DFT results

* delta-AuSn in P6_3/mmc, [11-20] axis strained uniaxially by -0.5%: r²SCAN (remark: doubtful: the k-mesh, or the interpolation on it, may be too coarse) volume 23 Å³/atom; vs expt.: unstrained AuSn (P63/mmc): volume = 22.35 Å³/atom (diffraction)
* Ru2CoAl4 in R-3m, [11-20] axis strained uniaxially by +2%: r²SCAN volume 14 Å³/atom
* CsGeSbI6 in P312: LDA (remark: doubtful: it relaxed to a cell whose proportions differ from the given one's by over 8%) volume 44 Å³/atom
* CrMo2Fe6Si3 in Immm: PBEsol volume 11 Å³/atom
* KNaBa2Br6 in R3, -0.75% equibiaxial strain in (0001): optPBE-vdW volume 40 Å³/atom
* Zr4PtCu in P4/mmm: EAM (force field) volume 20 Å³/atom
* PdCd3 in Fmmm: r2SCAN+SOC volume 19 Å³/atom
* AlVO4 in F-43m, at 3 gigapascals: r²SCAN volume 20 Å³/atom
* Lu2AlSi2 in Immm: r²SCAN volume 19 Å³/atom; vs expt.: volume = 19.07 Å³/atom (diffraction)
* Heusler TaNi2Al: HSE06 volume 13 Å³/atom
* ZrCuIn in P6_3/mmc: PBEsol volume 18 Å³/atom
* TaNb2Ru in F-43m: PBEsol volume 16 Å³/atom